Computed values

- GeSi5N8 in No. 82, substitutional Al on the Si site (site 2 of 2), 20% Al: DFT-LDA calculated widest band gap in the vicinity of the Fermi level 3.122 eV, calculated HOMO-LUMO gap 0.000 eV
- ZrTiO4 in C2/m: GGA-PBE lattice parameter a 10.99 Å, cell parameter along the b axis 3.918 Å, cell parameter along the c axis 7.833 Å, ρ 4.286 g/cc, mean NN distance 1.981 Å, lattice parameter β (conventional cell) 111.0 deg [experiment: ZrTiO4 (orthorhombic, Pbcn): density = 5.15 g/cm³ (theoretical density from unit cell)]
- Hg2STe in R3m, (11-20) surface, 4.3 Å film: GGA-PBE calculated band gap Eg 1.44 eV
- copper vanadium selenide in No. 215, substitutional As on the Se site, 12.5% As: r²SCAN lattice parameter a 5.587 Å, ⟨dNN⟩ (dopant site, 4-fold coordination) 2.369 Å, relative change in volume per atom 0.072 %
- magnesium zinc oxide (MgZn3O4) in No. 8: GGA-PBEsol shortest interatomic distance 1.960 Å
- W2GeSi3 in Amm2: PET-MAD-S 1.6 (machine-learned potential) frequency of the lowest Γ-point optical mode (negative values denote imaginary frequencies) 154.0 cm-1
- YSc2N3 in C2/m: DFT-LDA ΔHf -2.27 eV/atom
- WSSe in R3m, sheet, 2 layers: HSEsol calculated band gap Eg 1.46 eV [experiment: WSSe (R3m): optical gap = 1.77 eV (film, 1 layer, 295 K, micro-photoluminescence peak)]
- tungsten molybdenum silicide (WMoSi4) in No. 65: GGA-PBEsol (remark: without LO-TO splitting) ω_max(Γ) 446 cm-1
- YRh2 in Fd-3m, neutral H interstitial, 24-atom cell, Y-rich: SevenNet-l3i5 (machine-learned potential) defect formation energy -0.09 eV
- silicon(IV) oxide in No. 141, (100) surface, 5.3 Å film: GGA-PBEsol ionisation energy 6.85 eV [experiment: SiO2 (amorphous): ionisation energy = 9.4 eV]
- indium aluminum gallium selenide (In3AlGa2Se6), 2D form: PBE+rVV10L hole eff. mass (directional harmonic avg.) 2.732 mₑ